formula	space group	system	theory	remark	result	experiment
MoSe8Ti2Zr	C2/m	+1.5% biaxial strain in the (100) plane	HSE	-	density of states N(E) averaged over approximately EF ± 0.4 eV 0.193 states/eV per atom; spin polarisation near the Fermi level 67.65 %; maximum local spin moment 1.805 Bohr magnetons	-
GeO2Sr2Te2	C2/m	at 6 GPa	GGA-PBEsol	-	conduction-band effective mass 0.98 mₑ	-
Au8Ti	I4/mmm	-	TM	-	calculated Eg 0.00 eV	-
O6Pb2TcZn	I4/m	-	GGA-PBEsol	doubtful: a missing or small moment may come from starting with too little spin, or none	density of states N(E) averaged over approximately EF ± 0.2 eV 0.449 states/eV per atom	-
BaAu	Pnma	+1.5% uniaxial strain along [010]	PET-MAD-S 1.6 (machine-learned potential)	-	strain-induced change in total energy 0.617 meV per atom; uniaxial normal stress (compression negative) 0.348 GPa	-
HfSe4Ta2	C2/m	-	PET-OMat-S (machine-learned potential)	-	Hill shear modulus 51.73 GPa; E_VRH 131.3 GPa; polycrystalline Poisson's ratio ν (Hill average) 0.270; longitudinal sound velocity vl (polycrystalline) 4.082 km/s; S-wave velocity of the polycrystalline material 2.292 km/s; Debye temperature (elastic) 276.9 K	-
GeNi5Si	P4/mmm	+1% biaxial strain in the (110) plane	PET-OMat-S (machine-learned potential)	-	strain-induced change in total energy 2.192 meV per atom; avg. in-plane stress (+ = tension) 2.950 GPa	-
HfMgRh4Zn2	P4/mmm	-	LAK	doubtful: it includes the strain energy of another functional's geometry	formation energy per atom -0.71 eV atom⁻¹	-
Al4MnPd2	R-3m	spins alternating (10-11) planes	HSE	-	density of states N(E) averaged over approximately EF ± 0.4 eV 0.276 states/eV per atom; maximum local spin moment 3.789 Bohr magnetons	-
C10H4Br2N4S4	P21/c	at 2 GPa	r2SCAN+D3(BJ)	-	conduction-band effective mass 1.55 mₑ	-
CoH6Rb3	Fm-3m	-	GGA-PBEsol	-	Hill shear modulus 15.71 GPa; E_VRH 39.11 GPa; elastic constant C11 51.65 GPa; elastic constant C12 12.54 GPa; elastic constant C44 13.56 GPa	-
Hg3Se5TeZn3	P3m1	-	Stillinger-Weber (force field)	-	elastic constant C44 18.27 GPa; polycrystalline Poisson's ratio ν (Hill average) 0.337; longitudinal sound velocity vl (polycrystalline) 3.552 km/s; S-wave velocity of the polycrystalline material 1.761 km/s; Debye temperature (elastic) 198.5 K	-
Ag2F6Pt	P-3m1	-	SCAN	-	calculated Eg^dir 2.462 eV	-
C14H12O8S4	P-1	+0.5% uniaxial strain along [001]	r2SCAN+D4	-	mean atomic volume 11.2 Å3/atom	unstrained C14H12O8S4 (P-1): volume 11.43 Å³/atom (100 K, diffraction)
Ca2ZrTiO6	P4/mmm	-	HSE	-	energy at which optical absorption first reaches 10 per micrometre 4.723 eV; reflectivity R(λ = 589 nm) 12.84 %; n at 589 nm 2.117; imaginary part of the refractive index at 589 nm 0.000; n at 193 nm 2.001; imaginary part of the refractive index at 193 nm 0.675	-
Al2GeMgO6	P-3m1	-0.8% biaxial strain in the (0001) plane	PET-OMAD-S+D3(BJ) (machine-learned potential)	-	strain-induced change in total energy 1.727 meV per atom; avg. in-plane stress (+ = tension) -3.399 GPa	-
AsTa	I41md	-1% uniaxial strain along [100]	PET-OMat-S (machine-learned potential)	-	strain-induced change in total energy 0.932 meV per atom; uniaxial normal stress (compression negative) -1.737 GPa	-
NaCaSbCl6	P312	-	GGA-PBEsol	doubtful	hole conductivity effective mass (directional harmonic mean) 1.609 mₑ	-
GeInS3	C2/m	at 0.5 GPa	rev-vdW-DF2	doubtful	hole conductivity effective mass (directional harmonic mean) 0.667 mₑ	-
VW3Se8	Pmm2	-1.5% biaxial strain in the (010) plane	r2SCAN+D3(BJ)	-	density of states N(E) averaged over approximately EF ± 0.4 eV 0.281 states/eV per atom; strain-induced change in total energy 6.821 meV per atom; avg. in-plane stress (+ = tension) -3.679 GPa	-
NaIn2Br3	C2/m	C2 order with 50% unlike pairs	HSE	-	formation energy per atom -1.06 eV atom⁻¹	-
Hf3MoCo2Ge3	Amm2	-	HSE	-	Debye temperature (elastic) 397.9 K	-
CrK3O4	I-42m	-	GGA-PBEsol	-	cell length a 6.469 Å; lattice parameter c 6.942 Å; ρ_calc 2.667 g/cm3; average distance from each atom to its closest neighbor 2.069 Å	a = 5.91, c = 8.11 Å (β, powder, X-ray diffraction)
CaF2	Fm-3m	+3% biaxial strain in the (110) plane	MACE-MPA-0 (machine-learned potential)	-	mean atomic volume 14.6 Å3/atom	unstrained CaF2 (Fm-3m): volume 13.58 Å³/atom (diffraction)
AsPSb2Y4	P2/m	on the lattice of Sc4PAsSb2	vdW-DF-C09	-	density of states N(E) averaged over approximately EF ± 0.2 eV 0.169 states/eV per atom	-
CCuNO	Cm	+3.6% uniaxial strain along [010], other dimensions held	WC	-	conduction-band effective mass 1.59 mₑ	-
OPb	Pmn21	-	r2SCAN+rVV10	-	mean atomic volume 18.7 Å3/atom	OPb (P4/nmm): volume 19.67 Å³/atom (182 K, diffraction)
Ba2RuFeS6	Fm-3m	-	r²SCAN	doubtful	mean atomic volume 22.0 Å3/atom	-
AlCo5Ga4	P4/mmm	+1.5% uniaxial strain along [110], other dimensions held	HSE	-	calculated Eg 0.00 eV	-
N2OSi2	Cmc21	+1.2% shear strain between [100] and [010]	PBEsol0	-	calculated Eg^dir 7.245 eV	-
Al2Te3	I41md	+3.6% uniaxial strain along [110], other dimensions held	HSE	-	calculated Eg^dir 2.617 eV; strain-induced change in total energy 4.904 meV per atom; uniaxial normal stress (compression negative) 1.260 GPa	unstrained Al2Te3 (hexagonal, P63mc): band gap 2.2 eV
N4NbZr4	I4/m	-	DFT-LDA	-	density of states N(E) averaged over approximately EF ± 0.2 eV 0.357 states/eV per atom	-